formula & space group & system & method & volume [Å³ per atom] & measured \\
\hline
NaCl-type potassium bromide & - & - & PBEsol & 35 & volume 35.69 Å³/atom (diffraction) \\
Li2WO4 (dilithium tungstate) & Fd-3m & - & PBE & 11 & Li2WO4 (C2/c): volume 10.36 Å³/atom (diffraction) \\
Ta2NbN3 & Imm2 & -1.2% biaxial strain in the (001) plane & MACE-MPA-0 (machine-learned potential) & 11 & - \\
Na3V6N11 & P4bm & - & r2SCAN & 14 & - \\
AlN (aluminium nitride) & P-6m2 & - & rSCAN & 9 & AlN (P63mc): volume 10.43 Å³/atom (diffraction) \\
ZrTiGe2Si2 & C2 & +2% biaxial strain in the (001) plane & PBEsol & 16 & - \\
V2MnCoAs2 & R3m & (11-20) biaxial strain, ε = -1.5% & PBE+U & 14 & - \\
AlB3N2As2 & P3m1 & under an applied pressure of 1 GPa & PBE & 11 & - \\